DFT results

Co$_{2}$(TeO$_{3}$)F$_{2}$ (Pnma, orthorhombic) was studied in r2SCAN+U, where its ∂E$_{g}$/∂p equals -24.8 meV/GPa, its calculated ∂E$_{g}$/∂(ln V) equals 1.99 eV, its calculated slope of the minimum direct gap vs. ln(V/V$_{0}$) equals 1.72 eV, its d ln M/d ln V equals 0.04 and its bulk modulus under hydrostatic loading equals 80.2 GPa. Within r²SCAN, BaCa$_{2}$MgSi$_{2}$O$_{8}$ (P-3m1, trigonal) is found to have a ∂E$_{g}$/∂p of 45.0 meV/GPa, a calculated ∂E$_{g}$/∂(ln V) of -5.18 eV, a calculated slope of the minimum direct gap vs. ln(V/V$_{0}$) of -5.18 eV and a bulk modulus under hydrostatic loading of 115 GPa. Within r²SCAN, KLi2PS4 (I-42m) is found to have a ∂E$_{g}$/∂p of -60.5 meV/GPa, a calculated ∂E$_{g}$/∂(ln V) of 1.84 eV, a calculated slope of the minimum direct gap vs. ln(V/V$_{0}$) of 2.17 eV and a bulk modulus under hydrostatic loading of 30.5 GPa. AgCrSe$_{2}$ (P6$_{3}$/mmc, hexagonal) was studied in r²SCAN, where its ∂E$_{g}$/∂p equals -25.7 meV/GPa, its calculated ∂E$_{g}$/∂(ln V) equals 1.46 eV, its calculated slope of the minimum direct gap vs. ln(V/V$_{0}$) equals 3.76 eV, its d ln M/d ln V equals 0.54 and its bulk modulus under hydrostatic loading equals 56.8 GPa. In the lab, AgCrSe2 (R3m) shows a bulk modulus of 57.8 GPa (roughly, at room temperature, from ultrasonic speeds of sound). Within r²SCAN, Ba$_{2}$Ag$_{2}$CuMgF$_{14}$ (C2/c, monoclinic) is found to have a ∂E$_{g}$/∂p of -8.2 meV/GPa, a calculated ∂E$_{g}$/∂(ln V) of 0.51 eV, a calculated slope of the minimum direct gap vs. ln(V/V$_{0}$) of 0.51 eV, a d ln M/d ln V of 0.04 and a bulk modulus under hydrostatic loading of 62.3 GPa. KCdSb (P4/nmm) was studied in r2SCAN+rVV10, where its ∂E$_{g}$/∂p equals 34.9 meV/GPa, its calculated ∂E$_{g}$/∂(ln V) equals -0.95 eV, its calculated slope of the minimum direct gap vs. ln(V/V$_{0}$) equals -0.95 eV and its bulk modulus under hydrostatic loading equals 27.1 GPa. Within r2SCAN+rVV10, C$_{10}$H$_{10}$Br$_{2}$Cu$_{2}$N$_{2}$ (P-1, triclinic) is found to have a ∂E$_{g}$/∂p of 7.9 meV/GPa, a calculated ∂E$_{g}$/∂(ln V) of -0.13 eV, a calculated slope of the minimum direct gap vs. ln(V/V$_{0}$) of -0.21 eV and a bulk modulus under hydrostatic loading of 16.3 GPa. Within r²SCAN, BaNdZn$_{3}$GaO$_{7}$ (P6$_{3}$mc, hexagonal) (remark: 4f levels left out) is found to have a ∂E$_{g}$/∂p of 22.7 meV/GPa, a calculated ∂E$_{g}$/∂(ln V) of -2.79 eV, a calculated slope of the minimum direct gap vs. ln(V/V$_{0}$) of -2.79 eV and a bulk modulus under hydrostatic loading of 123 GPa. Within r2SCAN+rVV10, BeSe (P-3m1, trigonal) is found to have a ∂E$_{g}$/∂p of -44.0 meV/GPa, a calculated ∂E$_{g}$/∂(ln V) of 1.17 eV, a calculated slope of the minimum direct gap vs. ln(V/V$_{0}$) of 0.35 eV and a bulk modulus under hydrostatic loading of 26.6 GPa. Experiment gives BeSe (zinc blende (B3), F-43m) a bulk modulus of 92.2 GPa (powder, 300 K). Mn$_{2}$IrS$_{6}$ (P-1, triclinic) was studied in r2SCAN+rVV10, where its ∂E$_{g}$/∂p equals -0.5 meV/GPa, its calculated ∂E$_{g}$/∂(ln V) equals 0.02 eV, its calculated slope of the minimum direct gap vs. ln(V/V$_{0}$) equals 0.02 eV, its d ln M/d ln V equals 0.24 and its bulk modulus under hydrostatic loading equals 31.9 GPa. C$_{8}$H$_{12}$HgN$_{2}$S$_{2}$ (C2/c, monoclinic) was studied in r2SCAN+rVV10, where its ∂E$_{g}$/∂p equals -46.2 meV/GPa, its calculated ∂E$_{g}$/∂(ln V) equals 0.76 eV, its calculated slope of the minimum direct gap vs. ln(V/V$_{0}$) equals 0.72 eV and its bulk modulus under hydrostatic loading equals 16.4 GPa. Within r²SCAN, Ca(OH)2 (C2/c) is found to have a ∂E$_{g}$/∂p of 76.3 meV/GPa, a calculated ∂E$_{g}$/∂(ln V) of -4.23 eV, a calculated slope of the minimum direct gap vs. ln(V/V$_{0}$) of -4.23 eV and a bulk modulus under hydrostatic loading of 55.4 GPa. Experiment gives Ca(OH)2 (P-3m1) a bulk modulus of 37.8 GPa (powder, static compression). Gd$_{2}$NiO$_{4}$ (I4/mmm, tetragonal) was studied in r2SCAN+U, where its ∂E$_{g}$/∂p equals -34.2 meV/GPa, its calculated ∂E$_{g}$/∂(ln V) equals 5.87 eV, its calculated slope of the minimum direct gap vs. ln(V/V$_{0}$) equals 2.11 eV, its d ln M/d ln V equals 0.03 and its bulk modulus under hydrostatic loading equals 172 GPa. Within r2SCAN+U+rVV10, ZnCr2F12 (P-1) is found to have a ∂E$_{g}$/∂p of -24.8 meV/GPa, a calculated ∂E$_{g}$/∂(ln V) of 0.67 eV, a calculated slope of the minimum direct gap vs. ln(V/V$_{0}$) of 0.91 eV, a d ln M/d ln V of 0.00 and a bulk modulus under hydrostatic loading of 27.2 GPa. TlSe-type KInS$_{2}$ (I4/mcm, tetragonal) was studied in r²SCAN, where its ∂E$_{g}$/∂p equals 44.3 meV/GPa, its calculated ∂E$_{g}$/∂(ln V) equals -1.17 eV, its calculated slope of the minimum direct gap vs. ln(V/V$_{0}$) equals -1.22 eV and its bulk modulus under hydrostatic loading equals 26.3 GPa. B$_{8}$O (Pm, monoclinic) was studied in r²SCAN, where its ∂E$_{g}$/∂p equals 4.7 meV/GPa, its calculated ∂E$_{g}$/∂(ln V) equals -1.02 eV and its bulk modulus under hydrostatic loading equals 216 GPa.